Sc₃Se₄ in C2/m, monoclinic
functional: r2SCAN meta-GGA
cell volume per atom: 22.9 Å³/atom

BaPdAl in P4/nmm, tetragonal
functional: r2SCAN+rVV10
cell volume per atom: 27.3 Å³/atom

Hf₄TiN₄ in I4/m, tetragonal
functional: r2SCAN meta-GGA
cell volume per atom: 12.4 Å³/atom

MoₓRu₁₋ₓS₂ (x = 0.75) in R3m, rhombohedral, random-alloy phase
functional: r2SCAN+rVV10
cell volume per atom: 18.1 Å³/atom

AgZnGaTe₃ in Cm, monoclinic
functional: r2SCAN+rVV10
cell volume per atom: 29.5 Å³/atom

ZrIr0.5Pd0.5Ge in Pnma, random alloy
functional: r2SCAN meta-GGA
cell volume per atom: 16.9 Å³/atom

(CoₓRu₁₋ₓ)₂MnSn (x = 0.75) in Fm-3m, cubic, random-alloy phase
functional: r2SCAN meta-GGA
cell volume per atom: 13.7 Å³/atom

SnP₃ in R-3m, rhombohedral
functional: r2SCAN meta-GGA
cell volume per atom: 21.3 Å³/atom
experiment: volume = 20.65 Å³/atom (diffraction)

MnCoSi₁₋ₓGeₓ (x = 0.5) in Pnma, orthorhombic, random-alloy phase
functional: r2SCAN meta-GGA
cell volume per atom: 12.5 Å³/atom

LaRh₁₋ₓPtₓ (x = 0.767) in Cmcm, orthorhombic, random-alloy phase
functional: r2SCAN meta-GGA
cell volume per atom: 24.9 Å³/atom

Pb₂HgO₂Br₂ in C2/m, monoclinic
functional: r2SCAN+rVV10
cell volume per atom: 23.0 Å³/atom

ScZr₄N₅ in I4/m, tetragonal
functional: r2SCAN meta-GGA
cell volume per atom: 11.9 Å³/atom

Sr₃Fe₃Nb₀.₈Sb₀.₂Si₂O₁₄ in P321, trigonal, random-alloy phase
functional: r2SCAN+U
cell volume per atom: 13.4 Å³/atom

SnB4O7 in Pmn21
functional: r2SCAN meta-GGA
cell volume per atom: 8.5 Å³/atom

BiSb₃Te₆ in Cm, monoclinic
functional: r2SCAN+rVV10
cell volume per atom: 33.4 Å³/atom

FeAl0.733Si0.267 in P4/mmm, random alloy
functional: r2SCAN meta-GGA
cell volume per atom: 11.6 Å³/atom

HfₓW₁₋ₓSe₂ (x = 0.857) in P-3m1, trigonal, random-alloy phase
functional: r2SCAN+rVV10
cell volume per atom: 24.6 Å³/atom

Mg(VₓAl₁₋ₓ)₂O₄ (x = 0.25) in I4₁/amd, tetragonal, random-alloy phase
functional: r2SCAN+U
cell volume per atom: 9.8 Å³/atom

MgZnSn2As4 in I-4
functional: r2SCAN+rVV10
cell volume per atom: 26.1 Å³/atom

(GdₓLa₁₋ₓ)₂CuO₄ (x = 0.75) in I4/mmm, tetragonal, random-alloy phase
functional: r2SCAN meta-GGA
cell volume per atom: 13.2 Å³/atom

Ba₆Pd₂Ga in Fmmm, orthorhombic
functional: r2SCAN+rVV10
cell volume per atom: 40.1 Å³/atom

InTaCl₆ in R-3m, rhombohedral
functional: r2SCAN+rVV10
cell volume per atom: 27.0 Å³/atom

VₓW₁₋ₓB (x = 0.733) in Cmcm, orthorhombic, random-alloy phase
functional: r2SCAN meta-GGA
cell volume per atom: 9.4 Å³/atom

CdₓMg₁₋ₓSiAs₂ (x = 0.357) in I-42d, tetragonal, random-alloy phase
functional: r2SCAN meta-GGA
cell volume per atom: 23.6 Å³/atom